{"compound": "TiVSn2S8", "space_group": "P-3m1", "system": "-1.2% biaxial strain in the (0001) plane", "method": "HSE06+D3(BJ)", "largest on-site spin moment [Bohr magnetons]": 1.175}
{"compound": "trigonal VZrS₂Se₂", "space_group": "P3̄m1", "system": "under 1 GPa pressure", "method": "LDA (VWN)", "largest on-site spin moment [Bohr magnetons]": 0.865}
{"compound": "Co2Ga2Se5", "space_group": "P-3m1", "system": "on the lattice of Mn2Ga2Se5", "method": "HSEsol", "largest on-site spin moment [Bohr magnetons]": 1.452}
{"compound": "trigonal SnMnCrO₆ (tin manganese chromium oxide)", "space_group": "P312", "method": "HSE06", "largest on-site spin moment [Bohr magnetons]": 2.920}
{"compound": "KLaRu2O6", "space_group": "P4/mmm", "method": "PBEsol", "remark": "doubtful", "largest on-site spin moment [Bohr magnetons]": 0.188}
{"compound": "rhombohedral Sr₃CoPtO₆ (strontium cobalt platinum oxide)", "space_group": "R3̄c", "method": "HSE06", "largest on-site spin moment [Bohr magnetons]": 2.688}
{"compound": "MnPdPtO6", "space_group": "P-31c", "method": "revPBE0", "largest on-site spin moment [Bohr magnetons]": 3.080}
{"compound": "trigonal HfMo₂CrN₄ (hafnium molybdenum chromium nitride)", "space_group": "P3m1", "method": "HSE06", "largest on-site spin moment [Bohr magnetons]": 2.704}
{"compound": "hexagonal Mn₃N (manganese nitride)", "space_group": "P6₃22", "system": "+0.8% (101̄0) biaxial strain", "method": "HSE06", "largest on-site spin moment [Bohr magnetons]": 3.475}
{"compound": "cubic intermetallic ScMn₂", "space_group": "Fd3̄m", "system": "constrained to the HoMn₂ lattice", "method": "PBEsol", "remark": "doubtful", "largest on-site spin moment [Bohr magnetons]": 0.282}
{"compound": "MnPb3O8", "space_group": "R-3m", "method": "BEEF-vdW", "remark": "doubtful: it relaxed to a cell whose proportions differ from the given one's by over 8%", "largest on-site spin moment [Bohr magnetons]": 2.847, "median energy of optical transitions [eV]": 3.523}
{"compound": "TiRhCoGe", "space_group": "R3m", "system": "-1.6% biaxial strain in the (0001) plane", "method": "r2SCAN", "largest on-site spin moment [Bohr magnetons]": 1.536}
{"compound": "tetragonal LiMnAs (lithium manganese arsenide)", "space_group": "P4/nmm", "system": "-0.5% (100) biaxial strain", "method": "PBEsol", "largest on-site spin moment [Bohr magnetons]": 3.418, "energy relative to the unstrained structure [meV atom⁻¹]": 0.366, "direction-averaged in-plane stress σip (positive for tension) [GPa]": -0.569, "measured": "LiMnAs (P4/nmm): ordered moment 3.72 μB (for Mn, at 1.6 K, by neutron diffraction, on a powder)"}
{"compound": "Hf2VS2Se4", "space_group": "Cm", "system": "-1% biaxial strain in the (001) plane", "method": "HSE06+D3(BJ)", "largest on-site spin moment [Bohr magnetons]": 1.700}
{"compound": "Cr2Ga2SeS5", "space_group": "Cm", "system": "spins alternating (001) planes", "method": "LDA", "largest on-site spin moment [Bohr magnetons]": 2.724, "energy relative to the FM-initialized state [meV per Cr atom]": 1.44}
{"compound": "LaNiO6Br", "space_group": "P312", "method": "BLYP", "remark": "not the ground state", "largest on-site spin moment [Bohr magnetons]": 0.000}
{"compound": "rhombohedral NdMgPO", "space_group": "R3̄m", "system": "+1.6% (112̄0) biaxial strain", "method": "PBEsol", "largest on-site spin moment [Bohr magnetons]": 2.851, "energy relative to the unstrained structure [meV atom⁻¹]": 3.883, "direction-averaged in-plane stress σip (positive for tension) [GPa]": 2.205}
{"compound": "tetragonal Nb₂FeIr₂CoAl₂", "space_group": "P4̄m2", "method": "HSE06", "largest on-site spin moment [Bohr magnetons]": 2.893}
{"compound": "rhombohedral CrGaB₂O₆", "space_group": "R3̄", "system": "up-up-down magnetic order", "method": "PBEsol", "largest on-site spin moment [Bohr magnetons]": 2.802, "energy relative to the ferromagnetically initialized state [meV per Cr atom]": 0.514}
{"compound": "monoclinic Fe₇Sn₇F₃₄ (iron tin fluoride)", "space_group": "C2/m", "method": "PBEsol+SOC", "remark": "not the ground state", "largest on-site spin moment [Bohr magnetons]": 4.114, "max. abs. orbital moment on a single atom [Bohr magnetons]": 0.110}
{"compound": "tetragonal intermetallic TaMnIr₆", "space_group": "P4/mmm", "system": "up-up-down magnetic order", "method": "LDA", "largest on-site spin moment [Bohr magnetons]": 2.699}
{"compound": "cubic MnTe₂ (manganese ditelluride)", "space_group": "Fd3̄m", "method": "HSE06", "largest on-site spin moment [Bohr magnetons]": 3.982, "measured": "MnTe2 (cubic, Pa-3): ordered moment 5 μB (for Mn, 4.2 K)"}
{"compound": "monoclinic CdMnTe₂ (cadmium manganese telluride)", "space_group": "Cm", "method": "HSE06", "largest on-site spin moment [Bohr magnetons]": 4.472}
{"compound": "Hf3MnPd12", "space_group": "P4/mmm", "system": "+3% shear strain between [001] and [110]", "method": "PBEsol", "remark": "doubtful: the result may have an error that comes from the set-up or the analysis", "largest on-site spin moment [Bohr magnetons]": 4.006}
{"compound": "tetragonal Rb₂AgHoF₆ (rubidium silver holmium fluoride)", "space_group": "P4/mcc", "method": "r2SCAN", "largest on-site spin moment [Bohr magnetons]": 3.879}
{"compound": "cubic Ba₂FePbO₆ (barium iron lead oxide)", "space_group": "Fm3̄m", "system": "under 3 GPa pressure", "method": "HSE12s", "remark": "not the ground state", "largest on-site spin moment [Bohr magnetons]": 3.904}
{"compound": "RbCeS2", "space_group": "R-3m", "method": "r²SCAN+SOC", "largest on-site spin moment [Bohr magnetons]": 0.975, "max. abs. orbital moment on a single atom [Bohr magnetons]": 0.191}
{"compound": "MgCoAl4O8", "space_group": "F-43m", "method": "HSE06", "largest on-site spin moment [Bohr magnetons]": 2.592, "VRH Poisson's ratio": 0.284, "isotropic aggregate VP [km/s]": 9.299, "shear sound speed (polycrystalline) [km/s]": 5.106, "elastic-constant Debye temperature TD [K]": 801.8}
{"compound": "orthorhombic LiVPO₅", "space_group": "Aem2", "method": "r2SCAN", "largest on-site spin moment [Bohr magnetons]": 1.025, "total energy with respect to the Pnma structure [meV atom⁻¹]": 42.04}
{"compound": "trigonal K₂BaMnV₂O₈", "space_group": "P3̄m1", "method": "PBEsol", "largest on-site spin moment [Bohr magnetons]": 3.956}
{"compound": "tetragonal intermetallic WCo₄Al₅", "space_group": "P4/mmm", "method": "r²SCAN+SOC", "largest on-site spin moment [Bohr magnetons]": 0.602, "max. abs. orbital moment on a single atom [Bohr magnetons]": 0.012}
{"compound": "rhombohedral VMoS₂Se₂", "space_group": "R3m", "system": "-1.6% (0001) biaxial strain", "method": "HSE06+D3(BJ)", "largest on-site spin moment [Bohr magnetons]": 1.156}